First-principles data

Zn3SeTe2 in I-4m2 / GGA-PBE / calculated smallest direct gap 1.122 eV
ordered AlTe$_{0.25}$Se$_{0.25}$S$_{0.5}$ in P3m1 / PBE+D3(BJ) / electron effective mass m* 0.65 m₀
TlCu$_2$Se$_2$O$_{10}$ in C2/m, ε$_{biax}$ = -3% in the (001) plane / GGA-PBEsol / unit-cell parameter a 9.174 Å / unit-cell parameter b 5.890 Å / unit-cell parameter c 8.930 Å / theoretical density 4.955 g/cm³ / ⟨d$_{NN}$⟩ 1.770 Å / min. O–1NN distance 1.626 Å
ordered Ga$_{0.5}$Al$_{1.5}$O$_3$ in Cm, ε$_{biax}$ = +0.75% in the (001) plane / GGA-PBEsol / total energy per atom referenced to zero strain 1.134 meV atom⁻¹ / average in-plane stress (tensile positive) 2.814 GPa
Sn$_2$AuPd in P-3m1, uniaxial strain ∥ [0001]: +0.75% / rSCAN / N(E) within ~0.2 eV of E$_F$ 0.346 states/eV per atom / mean carrier speed at the Fermi energy 9.706 10⁵ m/s
SnCaLi in P-6m2 / GGA-PBEsol / enthalpy of formation -0.60 eV per atom
InSc$_4$YN$_6$ in Cm, [010]–[001] shear strain: +3.6% / GGA-PBEsol (remark: without LO-TO splitting) / highest-frequency Γ mode without LO–TO splitting 640 cm-1
BiSbSe$_2$Te in R3m / PBE+D3(BJ) / lowest zone-center optical phonon frequency (negative if imaginary) 45.50 cm-1
Sc$_3$C$_2$Br in P-3m1 / SevenNet-0 (machine-learned potential) / Hill-averaged shear modulus G$_H$ 47.02 GPa / E$_{Hill}$ 121.7 GPa / elastic stiffness constant C$_{11}$ 212.6 GPa / elastic stiffness constant C$_{12}$ 74.27 GPa / elastic stiffness constant C$_{13}$ 40.81 GPa / elastic stiffness constant C$_{33}$ 164.8 GPa
CuAu-ordered AgInSe2 in P-4m2 / GGA-PBEsol / elastic stiffness constant C$_{44}$ 20.14 GPa / ν (Hill average) 0.379 / polycrystalline longitudinal sound velocity 3.566 km/s / polycrystalline transverse sound velocity 1.572 km/s / Debye temperature derived from elastic moduli 175.5 K [experimental value: AgInSe2 (chalcopyrite, I-42d): Debye temperature = 138 K (single crystal); AgInSe2 (tetragonal chalcopyrite, I-42d): longitudinal speed of sound = 3.296 km/s (ceramic, ultrasonic resonance interference), transverse speed of sound = 1.515 km/s (ceramic, ultrasonic resonance interference)]
Fe$_3$Y in R-3m, uniaxial strain ∥ [0001]: +0.75% / CHGNet 0.3.0 (machine-learned potential) / average volume per atom 15.4 Å3/atom
CoIrRu in Imm2 / GGA-PBE / unit-cell parameter a 2.678 Å / unit-cell parameter b 3.695 Å / unit-cell parameter c 7.895 Å / theoretical density 14.97 g/cm³ / ⟨d$_{NN}$⟩ 2.607 Å
HfTaSe$_4$ in P-6m2 / r2SCAN+D3(BJ) / enthalpy of formation -1.12 eV per atom
Ni$_3$Ag$_2$SbO$_8$ in R-3m, at 4 gigapascals / GGA-PBEsol / average volume per atom 11.0 Å3/atom
TiSiS$_2$ in Pmm2, uniaxial strain ∥ [100]: +1.5% / PBE+D3(BJ) / average volume per atom 16.5 Å3/atom
Si4Sn3Ge in P-43m / WC / N(E) within ~0.2 eV of E$_F$ 0.022 states/eV per atom